DFT results

- Rb₂In₂(Te₄O₁₀)(TeO₃)₂ (#2): HSE computed energy band gap 4.38 eV
- RbTiO(AsO4) (Pna21): PBE+D3 computed energy band gap 3.16 eV
- TiOBr (Pmmn): PBE0 computed energy band gap 2.97 eV [expt.: band gap = 2.0 eV (single crystal, transmittance edge)]
- monoclinic KClO3 (P21/m): GGA-PBE computed energy band gap 5.46 eV [expt.: band gap = 8.0 eV (reflection and photoemission yield spectra)]
- schafarzikite (FeSb₂O₄): HSE computed energy band gap 2.05 eV
- half-Heusler ErPdBi: revPBE (remark: 4f levels left out) computed energy band gap 0.00 eV
- KH₃Se₂O₆ (#60), geometry optimized at the r²SCAN+rVV10 level: G₀W₀@HSE06 computed energy band gap 8.02 eV [expt.: optical gap = 4.88 eV (single crystal, 293 K, optical absorption edge)]
- NiTa₂O₆ (#136): AM05 computed energy band gap 1.05 eV
- Ni₃TeO₆ (#146), structure from r2SCAN with a Hubbard U correction: r2SCANh computed energy band gap 2.97 eV [expt.: band gap = 2.6 eV (single crystal, optical transmittance)]
- CaMgSiO₄ olivine: B3LYP computed energy band gap 6.78 eV
- Cs2KMnF6 (Fm-3m): HSE computed energy band gap 3.68 eV
- celestine (SrSO₄): BEEF-vdW computed energy band gap 6.13 eV
- Ce2O3 (P-3m1): MS2 computed energy band gap 0.55 eV [expt.: band gap = 2.4 eV (optical measurement)]
- EuB6 (Pm-3m): r2SCAN+D4 computed energy band gap 0.00 eV
- sphalerite (ZnS): HSEsol computed energy band gap 3.29 eV [expt.: band gap = 3.84 eV (β, zincblende)]
- ferroelectric LiTaO₃ (#161), based on the r2SCAN crystal structure: DD-RSH-CAM with spin-orbit coupling computed energy band gap 6.47 eV [expt.: band gap = 4.53 eV (powder, diffuse reflectance)]
- russellite Bi₂WO₆, based on the r2SCAN crystal structure: TASK computed energy band gap 2.93 eV
- K₂O₂ (#64): HSEsol computed energy band gap 4.08 eV
- alpha-PbAlO(BO₃): HSE06, corrected for spin-orbit coupling computed energy band gap 3.99 eV
- demicheleite-(I) (BiSI) (Pnma), on the r2SCAN+rVV10 structure: r2SCANh computed energy band gap 2.58 eV [expt.: optical gap = 1.64 eV (optical absorption)]
- BiTeCl (#186), geometry optimized at the r²SCAN+rVV10 level: PBEsol with ACBN0's U's computed energy band gap 1.41 eV [expt.: band gap = 0.77 eV (an absorption edge that doping may raise slightly, at 5 K, by infrared transmission, on thin flakes)]
- SrGa₂S₄ (#70), based on the r2SCAN crystal structure: HSE06 with spin-orbit coupling computed energy band gap 3.98 eV [expt.: band gap = 4.4 eV (orthorhombic)]
- Tl₂Hg₃Te₄ (#15), geometry optimized at the r²SCAN+rVV10 level: DD-r2SCANH with spin-orbit coupling computed energy band gap 1.16 eV [expt.: optical gap = 0.9 eV (at an unstated temperature)]
- LaCuOTe (P4/nmm), on the r2SCAN structure: CAM-B3LYP computed energy band gap 4.88 eV [expt.: band gap = 2.31 eV (P4/nmm, 298 K, bulk)]
- double perovskite Sr₂CaWO₆ (#14), based on the r2SCAN crystal structure: G₀W₀@r2SCAN, plus r2SCAN's shift by spin-orbit coupling computed energy band gap 5.20 eV [expt.: band gap = 3.51 eV (double perovskite, powder, optical gap quoted from earlier work)]
- KBaB₅O₉ (#14), based on the r2SCAN crystal structure: evGW0 computed energy band gap 8.56 eV
- SrSn₂Se₄ (#43), geometry optimized at the r²SCAN+rVV10 level: G₀W₀@r2SCAN, plus r2SCAN's shift by spin-orbit coupling (remark: it relaxed far from the starting structure) computed energy band gap 2.20 eV
- monoclinic CuF₂ (#14): r2SCAN+D3 computed energy band gap 1.34 eV
- GdFe3(BO3)4 (R32), on the r2SCAN+U structure: LC-ωPBE computed energy band gap 9.24 eV
- CsSCN (#62): vdW-DF2 computed energy band gap 4.10 eV
- SeO₂ (#135): HSE computed energy band gap 5.18 eV
- farringtonite Mg₃(PO₄)₂ (#14): PBE+D3 computed energy band gap 5.27 eV